When Zr2Rh (No. 139) is calculated with PBEsol, the volume is 18.7 Å³ per atom. We ran r2SCAN on Ti3Rh6Fe2Co (No. 12) (remark: doubtful) and found that its volume is 13.8 Å³ per atom. When CS2 (carbon bisulfide) (No. 166) is calculated with r²SCAN+D3(BJ), the volume is 26.3 Å³ per atom. We ran PET-OMat-S (machine-learned potential) on Ru3Co2 (No. 139) (under uniaxial strain of -2.4% in the [001] direction) and found that its volume is 12.6 Å³ per atom. We ran r2SCAN on Cd2Hg3ZnS6 (Cm) and found that its volume is 24.7 Å³ per atom. When V2CoNi3 (No. 123) is calculated with PET-OMat-S (machine-learned potential), the volume is 11.5 Å³ per atom. We ran PBEsol on Cu3Pt3NiSn (No. 38) and found that its volume is 13.8 Å³ per atom. We ran r2SCAN on Hf2PdNi3Al2 (No. 156) and found that its volume is 14.8 Å³ per atom. We ran r2SCAN on NiCuAl2 (No. 123) (+2% biaxial strain parallel to (001)) and found that its volume is 12.5 Å³ per atom. When wurtzite aluminum monophosphide (No. 186) (-0.75% biaxial strain parallel to (0001)) is calculated with GFN1-xTB (tight binding), the volume is 21.3 Å³ per atom. As measured, Al (Fm-3m) at ambient pressure has a volume of 16.60 Å³/atom (diffraction). We ran MEAM (force field) on bcc aluminium (at 2.5 GPa) and found that its volume is 16.3 Å³ per atom. We ran PBEsol on ordered In0.8Ga0.2P (No. 82) and found that its volume is 24.2 Å³ per atom. We ran TM on AlPd3 (No. 221) and found that its volume is 14.4 Å³ per atom. When Pb4SnS3Se2 (I4/mmm) (-1% uniaxial strain along [110]) is calculated with PET-MAD-S 1.6 (machine-learned potential), the volume is 27.3 Å³ per atom. When InSiS3 (No. 162) (under uniaxial strain of +1% in the [1-100] direction) is calculated with HSE06+D3, the volume is 22.4 Å³ per atom. We ran r2SCAN on Sn7Ge5 (Cm) and found that its volume is 24.0 Å³ per atom. We ran r2SCAN on Mg2Ge3ZnS6 (No. 10) (at 3 GPa) and found that its volume is 17.7 Å³ per atom. When ZnSe (F-43m) is measured, the volume is 22.76 Å³/atom (diffraction). When ZnSe (R-3m) is calculated with HSE06+D3, the volume is 25.2 Å³ per atom. As measured, unstrained PdCu3 (Pm-3m) has a volume of 12.56 Å³/atom (diffraction). When L12 PdCu3 (Pm-3m) (-2% uniaxial strain along [111]) is calculated with r2SCAN, the volume is 12.3 Å³ per atom. We ran HSE06 on Ir2Ga2Sn (No. 164) and found that its volume is 17.1 Å³ per atom. We ran PET-OMAD-S (machine-learned potential) on Mo3Al4 (No. 139) and found that its volume is 15.0 Å³ per atom. We ran vdW-DF2 on Zr3GeAs (No. 63) and found that its volume is 22.9 Å³ per atom. When Mo4NiGaC2 (No. 187) is calculated with mBEEF, the volume is 12.7 Å³ per atom. When Ag2SnTe3 (Cmc21) is calculated with r2SCAN, the volume is 33.6 Å³ per atom.